Q: What does PET-OMat-S (machine-learned potential) give for Li2Cd2NSb (R3m)?
A: The atomic volume is 19.1 Å³ per atom.

Q: What does GGA-PBE give for ScGaBi2O6 (R3) (+1.6% strain along the [11-20] axis, no transverse cell relaxation)?
A: The ⟨dNN⟩ is 2.075 Å, the shortest bond length from Sc to its first coordination sphere is 2.058 Å and the longest Sc–neighbour distance in the first coordination sphere is 2.242 Å.

Task: estimate the PET-OMat-S (machine-learned potential) result for ordered Sn0.1Si0.4Ge0.5 (Cm) (+0.75% [010] uniaxial strain).
Answer: atomic volume 23.4 Å³ per atom

Task: estimate the GGA-PBE result for Al (aluminum) (Fm-3m).
Answer: electronic DOS in a window of about ±0.2 eV centered on the Fermi energy 0.382 states/eV per atom and average electron speed at the Fermi level 14.81 10⁵ m/s

When unstrained TiO2 (rutile, P42/mnm) is measured, the bulk modulus is 215 GPa.
Q: What does rigid-ion Morse (force field) give for TiO2 (P42/mnm) (on the lattice of SnO2)?
A: The bulk modulus K is 108 GPa.

Experimentally, unstrained AlSb (F-43m) has a highest zone-centre phonon of 319 cm⁻¹ (infrared reststrahlen reflectivity).
Task: estimate the revPBE+D3(BJ) result for wurtzite aluminum antimonide (P6_3mc) (-0.75% [0001] uniaxial strain) (remark: without LO-TO splitting).
Answer: ω_max(Γ) 338 cm^-1

Task: estimate the PET-OMat-S (machine-learned potential) result for AuGaSi (F-43m).
Answer: min. optical phonon freq. at Γ (imag. as negative) 77.78 cm^-1

Q: What does AM05 give for ZrTiN2 (P-6m2) (remark: doubtful)?
A: The average electron speed at the Fermi level is 4.451 10⁵ m/s.

Q: What does HSE03 give for tetragonal lead titanate (P4mm)?
A: The computed electronic band gap is 2.67 eV.

Q: What does PBE+D3(BJ) give for BiTaSe4 (Cm) (+2% isotropic strain within the (100) plane)?
A: The atomic volume is 25.7 Å³ per atom.

Task: estimate the GGA-PBE result for ordered Sn0.25Si0.75O2 (C2/m).
Answer: electron effective mass m* 0.35 m₀

Q: What does GGA-PBEsol give for defect chalcopyrite HgAl2Te4 (at 1 GPa)?
A: The computed electronic band gap is 1.07 eV.

Q: What does MACE-MPA-0 (machine-learned potential) give for Pt2CuAl6 (I4/mmm) (+0.75% isotropic strain within the (001) plane)?
A: The atomic volume is 17.1 Å³ per atom.

Q: What does GGA-PBEsol give for Li4Mg2SiSn (Cmm2) (+2% uniaxial strain along [001])?
A: The E_strained − E_unstrained is 0.833 meV atom⁻¹ and the uniaxial normal stress (compression negative) is 0.830 GPa.

Q: What does GGA-PBE give for Hf9V4Si (P6_3/mmc)?
A: The maximum site-projected spin moment is 0.000 Bohr magnetons.

When MgTe (P63mc) is measured, the volume is 33.00 Å³/atom (diffraction).
Task: estimate the PBE+SOC result for wurtzite magnesium telluride (P6_3mc).
Answer: atomic volume 34.5 Å³ per atom